InCd2SbS2 [#44] by HSE06 => formation enthalpy -0.53 eV per atom
AgNaSe2 [#12] by r2SCAN+rVV10 => formation enthalpy -0.47 eV per atom
AuBr [P4/nmm] by r2SCAN => formation enthalpy 0.09 eV per atom [experiment: AuBr (phase not stated): formation enthalpy -14 kJ/mol (298 K)]
InGa3N4 [I-42m] by r2SCAN => formation enthalpy -0.48 eV per atom
Te3Se3 [#146] by r2SCAN => formation enthalpy -0.01 eV per atom
Rb5HoO4 [Pmmn] by r2SCAN+rVV10 => formation enthalpy -1.87 eV per atom
Sc7Al [P-6m2] by r2SCAN => formation enthalpy -0.06 eV per atom
TbCuTe2 [P3m1] by r2SCAN+rVV10 => formation enthalpy -1.05 eV per atom
Bi2Ge2Te5 [P-3m1] by r2SCAN => formation enthalpy -0.14 eV per atom [experiment: formation enthalpy -210 kJ/mol (powder, 298 K, EMF of concentration cells)]
Er2O2S [#164] by r2SCAN => formation enthalpy -3.58 eV per atom
Cu4ZrSe4 [P-43m] by HSE06 => formation enthalpy -0.68 eV per atom
Tc2CaGe2 [#12] by PBEsol => formation enthalpy -0.31 eV per atom
CoZrLiSi [#216] by r2SCAN => formation enthalpy -0.55 eV per atom
Ti2LuNdO7 [#46] by r2SCAN+U => formation enthalpy -3.61 eV per atom
Be2W2SiC4 [#166] by HSE06 => formation enthalpy -0.01 eV per atom
SnCd3Cu9Sb3S13 [#1] by HSE06 => formation enthalpy -0.43 eV per atom
TaNb6Al [I4/mmm] by r2SCAN => formation enthalpy -0.09 eV per atom
Cu2ZnGeSe4 [I-4] by r2SCAN => formation enthalpy -0.44 eV per atom
B2O3-I by r2SCAN => formation enthalpy -2.54 eV per atom [experiment: formation enthalpy -1272.8 kJ/mol (hexagonal, 298 K)]
SnInF6 [#148] by r2SCAN => formation enthalpy -2.59 eV per atom
ZnZr2Si2As2 [#115] by PBEsol => formation enthalpy -0.73 eV per atom
Pd6Ni2Fe3Si2 [#217] by r2SCAN => formation enthalpy -0.30 eV per atom
Si15C12N4 [#217] by r2SCAN => formation enthalpy -0.47 eV per atom
TlCs2Sb7 [#2] by r2SCAN+rVV10 => formation enthalpy -0.21 eV per atom
ZrTm2O5 [#63] by r2SCAN0 => formation enthalpy -3.95 eV per atom
Al2Rb4O5 [#14] by r2SCAN => formation enthalpy -2.33 eV per atom
Ba3PbNiCrRe2O12 [R3m] by r2SCAN => formation enthalpy -2.21 eV per atom
Sn3Mn10Ca4K6Sb7 [#99] by r2SCAN => formation enthalpy -0.55 eV per atom
Ag2Ni3Mn3FePt(AsO4)2(PO4)4 [P2] by r2SCAN+U => formation enthalpy -1.82 eV per atom
Mg3KGeAs [#129] by r2SCAN => formation enthalpy -0.61 eV per atom
AlTlSiO4 [#62] by r2SCAN => formation enthalpy -2.71 eV per atom
AgSi2As3 [#9] by r2SCAN => formation enthalpy -0.02 eV per atom